Computed values

[DFT-PBEsol] SrCa3Rh2Ag2N2 (Fmmm): V/N = 19.4 Å³/atom
[DFT (LDA)] BaAgP (P63/mmc), (11-20) surface, 11.1 Å film: CBM depth below vacuum = 3.54 eV
[HISS] Cl6Li2MnPb (No. 148): V/N = 24.2 Å³/atom
[DFT-r2SCAN] Ag2AlCuSe4 (No. 82), cobalt replacing copper (CoCu), 1/4 substitution (remark: doubtful): total spin moment per cell = 1.769 μ_B
[rVV10] γ′-gallium monoselenide (remark: doubtful: it relaxed to a cell whose proportions differ from the given one's by over 8%): V/N = 25.8 Å³/atom [expt.: GaSe (P63/mmc): volume 24.24 Å³/atom (diffraction)]
[PET-OMat-S (machine-learned potential)] GeLaPd2Sb (No. 129) (remark: without LO-TO splitting): top zone-centre optical mode = 212 cm^-1
[vdW-DF-C09] Pd2Si (P31m), Sb substituting for Si (site 2 of 2), 1 in 9: average DOS within approximately ±0.4 eV of the Fermi level = 0.193 states/eV per atom
[DFT-PBEsol] Cu2LiS4Ta (No. 111): effective mass of electrons = 1.06 m_e
[DFT-r2SCAN] Au2GaScZn2 (No. 164): lattice parameter a = 4.494 Å, unit-cell parameter c = 5.801 Å, ρ = 10.46 g/cc, mean nearest-neighbour distance = 2.697 Å, min. internuclear distance = 2.596 Å
[DFT-HSE06] SbSc2Te (No. 166), neutral antimony-site vacancy (VSb), pure-element reservoirs, 28-atom supercell (remark: doubtful: it includes the strain energy of another functional's geometry): defect formation energy = 3.71 eV
[DFT-r2SCAN] Co2CrTi (No. 123), neutral antisite chromium on the titanium sublattice (CrTi), 32-site supercell (remark: doubtful): average outward breathing displacement of the defect's nearest neighbours = -0.015 Å, max. displacement of host atoms = 0.053 Å
[MACE-MPA-0 (machine-learned potential)] B8 aluminium arsenide: Voigt–Reuss–Hill shear modulus = 34.79 GPa, modulus of elasticity (Hill average) = 91.33 GPa, elastic tensor component C11 = 118.9 GPa, elastic tensor component C12 = 57.58 GPa, elastic tensor component C13 = 58.38 GPa, elastic tensor component C33 = 148.6 GPa [expt.: AlAs (F-43m): shear modulus 42.4 GPa, Young's modulus 116 GPa]
[DFT-r2SCAN] ordered Mg0.5Hg0.5Se(010) surface (No. 8), slab thickness = 10.7 Å: ionization potential = 6.02 eV
[DFT (LDA)] Ag3Cu7(101) surface (No. 123), slab thickness = 5.6 Å (remark: doubtful): average DOS within approximately ±0.2 eV of the Fermi level = 0.356 states/eV per atom
[SCAN] cubic palladium diselenide, niobium replacing palladium (NbPd), 1/8 substitution (remark: doubtful: it includes the strain energy of another functional's geometry): energy of substitution = -0.66 eV
[r2SCAN+SOC] Br4CaTl2 (No. 12): hole effective mass (harmonic mean over directions) = 1.277 m_e
[SevenNet-l3i5 (machine-learned potential)] AgCuNiSn (No. 40): formation energy from the elements = -0.02 eV/atom
[r2SCANh] Al3Ga3In2N8 (No. 160): calculated largest energy gap near the Fermi level = 2.821 eV, calculated HOMO-LUMO gap = 2.821 eV
[DFT-r2SCAN] SrMgRh4 (F-43m), neutral Sr vacancy, 24-atom cell: average DOS within approximately ±0.4 eV of the Fermi level = 1.032 states/eV per atom
[DFT-r2SCAN] Mg7NiO8 (No. 123), indium replacing magnesium (InMg) (site 3 of 4), 1/28 substitution: energy of substitution = 4.59 eV
[DFT-r2SCAN] AuFe2Pd8, (001) slab, thickness ≈ 12 Å, indices referred to the ordered cell: work function = 4.47 eV
[DFT-HSE06] MgCo6SbAs3 (P-6m2), neutral Co vacancy (4-fold site), 33-atom cell, from the pure elements (remark: doubtful: it includes the strain energy of another functional's geometry): defect formation energy = -0.30 eV
[N12] C4HfMoZr2(11-20) surface (No. 160), slab thickness = 6.5 Å: average DOS within approximately ±0.2 eV of the Fermi level = 0.392 states/eV per atom
[r2SCAN-L] BaO3W (No. 221): calculated bandgap = 0.00 eV